DFT results

Crystal  Space group  Case  Theory  Remark  Result  observed
Hf2PSe2  R-3m  atomically thin sheet, 3-layer stack  r2SCAN  doubtful  work function φ 5.20 eV  -
Zr3RuRh2  P4/mmm  neutral Zr monovacancy (next to 8 Rh), supercell size: 24 atoms  r2SCAN  -  DOS near EF (about ±0.4 eV) 0.655 states/eV per atom  -
Ca3Ni7Zn2  C2/m  substitutional Cu impurity at the Zn site, on 1 of 6 sublattice sites  r2SCAN  -  substitutional energy 0.46 eV  -
1T-TiSe2  P-3m1  -  N12  -  DOS near EF (about ±0.4 eV) 0.366 states/eV per atom  -
Al2GeTe  I-42d  (110) face, 10.5 Å slab  MS-PBEl  -  valence band maximum below the vacuum level 4.87 eV  -
Pt5Cu7  P3m1  substitutional Ga impurity at the Pt site (site 2 of 5), doped with 20% gallium  PBEsol  -  DOS near EF (about ±0.4 eV) 0.474 states/eV per atom  -
Al2NP  Cm  -  PBEsol  -  Hill-averaged shear modulus GH 66.30 GPa; modulus of elasticity (Hill average) 169.1 GPa; ν (Hill average) 0.276; empirically estimated Vickers hardness 10.01 GPa; longitudinal sound velocity vl (polycrystalline) 8.742 km/s; transverse acoustic velocity vT in polycrystalline form 4.866 km/s  -
MgMnCu2S4  I-42m  (100) face, 8.0 Å slab  LDA  -  total magnetic moment per atom 0.38 μB per atom  -
NaH3Co2Mo2O10  C2/m  Ga substituting for Co, 1 in 4  PBEsol  -  total magnetization of the cell 8 Bohr magnetons; largest atomic spin magnetic moment 2.345 Bohr magnetons  -
La3Cu2Zn7  C2/m  (100) face, 8.8 Å slab  HSE06  doubtful: it includes the strain energy of another functional's geometry  specific surface energy 0.92 J/m^2  -
YbFeGe  C2/m  -  PBEsol+SOC  4f levels left out  calculated energy band gap 0.00 eV  -
CaLa9Y2  P4/mmm  neutral Ca self-interstitial, 24-atom supercell, elemental reference states  SevenNet-0 (machine-learned potential)  -  formation enthalpy 2.28 eV  -
Rh3Sn  I4/mmm  (100) surface, 5.9 Å film  SCAN+rVV10  doubtful: it includes the strain energy of another functional's geometry  specific surface energy 2.09 J/m^2  -
Ba4AsBr5  Immm  -  r2SCAN+rVV10  -  E_f -2.40 eV per atom  -
Hf2PtS3Se3  Cm  -  rVV10  doubtful  conduction-band effective mass 1.05 m_0  -
In2Se2S3  C2/m  -  MS-PBEl  -  conduction-band effective mass 0.25 m_0  -
CaMgAuAl  C2/m  (100) face, 10.3 Å slab  r2SCAN  doubtful  DOS near EF (about ±0.2 eV) 0.376 states/eV per atom  -
La2PtPd2  Immm  (010) face, 13.3 Å slab  PBEsol  -  work function φ 3.60 eV  -
RhNi3Al4  P4/mmm  substitutional Pd impurity at the Rh site, on 1 of 4 sublattice sites  r2SCAN+SOC  -  DOS near EF (about ±0.4 eV) 0.420 states/eV per atom  -
CaAu  Cmcm  neutral Au vacancy, 24-atom cell, Au-rich  PET-OMat-S (machine-learned potential)  -  formation enthalpy 1.50 eV  -
GdPdAl  P-62m  (10-10) face, 12.4 Å slab  PBEsol  -  mean NN distance 2.717 Å; vertical distance between the film's topmost and bottommost nuclei 10.94 Å; minimum nearest-neighbour distance 2.605 Å  -
Fe8Zn  I4/mmm  neutral B interstitial, supercell of 27 atoms, under zinc-rich conditions  PBEsol  -  formation enthalpy 0.70 eV  -
SrCuMnTe3  P2_1/m  (010) face, 8.3 Å slab  HSE06  -  work function φ 4.80 eV  -
AgF  P63/mmc  -  HSE06  doubtful: it relaxed to a cell whose proportions differ from the given one's by over 8%  cell volume per atom 15.1 Å³/atom  AgF (Fm-3m): volume 14.89 Å³/atom (diffraction)
CoPtNi3Al3  P4mm  -  AM05  -  DOS near EF (about ±0.4 eV) 0.715 states/eV per atom  -
KSnH  Ama2  (100) face, 14.0 Å slab  HSE06  -  electron affinity χ 2.58 eV  -
TaFe2Sn  Fm-3m  substitutional Ga impurity at the Sn site, on 1 of 8 sublattice sites  r2SCAN  not the ground state  DOS near EF (about ±0.4 eV) 0.917 states/eV per atom; electron spin polarization in an energy window around EF -60.21 %; total magnetization of the cell 26.8 Bohr magnetons; largest atomic spin magnetic moment 2.247 Bohr magnetons  -
U2AsN2  P-3m1  (11-20) surface, 3.8 Å film  r2SCAN  -  work function φ 3.39 eV  -
Ca4S3  R-3m  (10-11) face, 6.8 Å slab  N12  -  work function φ 3.42 eV  -
Ni2AgAl3  P3m1  Co substituting for Ni (6-fold site), 1 in 8  r2SCAN  -  substitutional energy 0.54 eV  -
MoRuAl4  Cmmm  -  PBEsol  -  Debye temperature from elastic constants 389.4 K  -
Sc6N5  C2/m  (110) face, 9.1 Å slab  PBEsol  -  work function φ 2.85 eV  -